DFT results

Sb substituting for P (next to 3 Al and 1 In) in Al3InP2As2 (No. 8) (site fraction 1/8) was studied in DSH, where its calculated widest gap near the Fermi level equals 2.240 eV and its calculated gap between filled and empty levels equals 2.240 eV.
Bi substituting for Sb in NaCsSb (No. 139) (site fraction 1/10) was studied in B3LYP (remark: doubtful), where its calculated widest gap near the Fermi level equals 0.841 eV and its calculated gap between filled and empty levels equals 0.841 eV.
YSc2InN4 (Cmmm) was studied in DFT (PBEsol), where its calculated widest gap near the Fermi level equals 0.701 eV and its calculated gap between filled and empty levels equals 0.701 eV.
Measurements on SrHfO3 (cubic perovskite, Pm-3m) find a band gap of 6.1 eV. SrHfO3 (R-3) was studied in PBE0, where its calculated widest gap near the Fermi level equals 6.975 eV and its calculated gap between filled and empty levels equals 6.975 eV.
Measurements on In2S3 (I41/amd) find a band gap of 2.12 eV (powder, optical characterisation). Within HSEsol, In2S3 (No. 55) is found to have a calculated widest gap near the Fermi level of 2.017 eV and a calculated gap between filled and empty levels of 2.017 eV.
Neutral antisite Bi on the Ag sublattice in Cs4Ag2PBi (No. 38) (32 atoms per supercell) was studied in HSE06 hybrid DFT, where its calculated widest gap near the Fermi level equals 0.904 eV and its calculated gap between filled and empty levels equals 0.904 eV.
Within DFT (PBEsol), In3AlN4 (Pc) is found to have a calculated widest gap near the Fermi level of 0.444 eV and a calculated gap between filled and empty levels of 0.444 eV.
Na substituting for Ca in orthorhombic CaGe2O5 (site fraction 1/4) was studied in HSE06 hybrid DFT, where its calculated widest gap near the Fermi level equals 3.579 eV, its calculated gap between filled and empty levels equals 0.515 eV, its net spin moment of the cell equals 1 μB and its largest spin moment on one atom equals 0.388 μB.
A neutral Se vacancy (site 5 of 5) in Cd4Mg2SSe5 (No. 6) (48 atoms per supercell) was studied in HSE06 hybrid DFT (remark: doubtful), where its calculated widest gap near the Fermi level equals 1.886 eV and its calculated gap between filled and empty levels equals 1.886 eV.
Mn substituting for Si in ZnSiO3 (Ibam) (1 in 8) was studied in DSH, where its calculated widest gap near the Fermi level equals 5.818 eV, its calculated gap between filled and empty levels equals 5.818 eV, its net spin moment of the cell equals 3 μB and its largest spin moment on one atom equals 2.820 μB.
Experimentally, CdTiO3 (Pnma) has a band gap of 2.8 eV (powder, diffuse reflectance). Within HSE06 hybrid DFT, CdTiO3 (Pmc21) is found to have a calculated widest gap near the Fermi level of 3.962 eV and a calculated gap between filled and empty levels of 3.962 eV.
TiSi3C4 (No. 156) was studied in HSE06 hybrid DFT, where its calculated widest gap near the Fermi level equals 1.552 eV and its calculated gap between filled and empty levels equals 1.552 eV.